Calculated properties

Compound, Space group, Case, Theory, Remark, Result, experiment
cobalt chromite spinel, -, -, DFT-PBEsol, -, magnetization M 1.26 Bohr magnetons per atom, "saturation moment per atom 0.01143 μB (normal cubic spinel, single crystal, magnetometry)"
Sr2SbF, No. 123, -, SevenNet-0 (machine-learned potential), -, incompressibility 35 GPa, -
AgCoO2 (silver cobalt oxide), No. 166, +1.5% uniaxial strain along [0001], PBE+U, -, softest optical mode frequency at q = 0 (negative if unstable) 90.34 cm-1, -
TiCo6Ge4Si2, No. 187, -, TPSS, -, electronic DOS in a window of about ±0.4 eV centered on the Fermi energy 0.676 states/eV per atom, -
Li2TaNbO6, No. 107, -0.75% biaxial strain in the (001) plane, MS2, -, strain energy 1.352 meV/atom; direction-averaged in-plane stress σip (positive for tension) -2.113 GPa, -
SbInSeTe2, R3m, -, r²SCAN+D4, doubtful: it includes the strain energy of another functional's geometry, E_f -0.32 eV/atom, -
Na3TaS4 (sodium tetrathiotantalate), No. 217, -, DFT-PBE, -, atomic volume 23.4 Å³/atom, -
Ag2NiSn, No. 129, -3% biaxial strain in the (001) plane, DFT-PBEsol, -, electronic DOS in a window of about ±0.2 eV centered on the Fermi energy 0.514 states/eV per atom; direction-averaged in-plane stress σip (positive for tension) -1.637 GPa, -
Cs2InBiF6, Fm-3m, -, DFT (LDA), -, directionally averaged hole effective mass (harmonic mean) 0.247 m0, -
cubic perovskite BaCrO3, No. 221, -, DFT-r2SCAN, not the ground state, incompressibility 180 GPa, -
NbF5 (niobium pentafluoride), No. 87, on the lattice of BiF5, GW (G₀W₀@PBEsol), -, calculated bandgap 8.28 eV, -
Y2PCl2F, No. 47, -, PET-MAD-S 1.6 (machine-learned potential), -, incompressibility 63 GPa, -
HfZr3O8, Pmm2, +1.6% biaxial strain in the (100) plane, DFT-r2SCAN, -, directionally averaged hole effective mass (harmonic mean) 1.299 m0; strain energy 4.583 meV/atom; direction-averaged in-plane stress σip (positive for tension) 4.206 GPa, -
MgZnO2, R3m, "+1.5% biaxial strain in the (0001) plane, other dimensions held", WC, without LO-TO splitting, highest Γ-point phonon frequency 532 cm-1, -
tetragonal tungsten(VI) oxide, No. 130, -, HSE06@PBE, -, "calculated direct gap Eg,dir 2.753 eV", "WO3 (P21/c): smallest direct gap 3.5 eV (direct optical gap, photoelectrochemical)"
Cu2InAlS4, P-3m1, -, MACE-MPA-0 (machine-learned potential), -, softest optical mode frequency at q = 0 (negative if unstable) 15.74 cm-1, -
fluorite-type barium chloride, -, "+1.5% uniaxial strain along [001], other dimensions held", DFT (LDA), doubtful, conduction-band effective mass 0.39 m0, -
InGaAlAs3, No. 156, -, DFT-PBEsol, without LO-TO splitting, highest Γ-point phonon frequency 354 cm-1, -
PtSSe, No. 187, -, PBE+D3(BJ), -, softest optical mode frequency at q = 0 (negative if unstable) -208.0 cm-1, -
W2MnO6, P1, -, PBE+U, -, atomic volume 12.5 Å³/atom, -
Ga5AlN6, R3, -, GFN1-xTB (tight binding), -, softest optical mode frequency at q = 0 (negative if unstable) 99.26 cm-1, -
Cu2SnGeO6, No. 146, -, DFT-PBEsol, -, magnetization M 0.20 Bohr magnetons per atom, -
MnTe, P63/mmc, -, WC, -, electronic DOS g(EF) 1.000 states/eV per atom; ⟨vF⟩ 2.843 10⁵ m/s; degree of spin polarisation around EF -30.98 %; largest single-site spin moment (m_max) 1.946 μ_B, "MnTe (NiAs type, P63/mmc): ordered moment 5 μB (for Mn)"
Pd3Au2CoSn2, No. 25, -, rVV10, not the ground state; doubtful: it includes the strain energy of another functional's geometry, E_f -0.10 eV/atom, -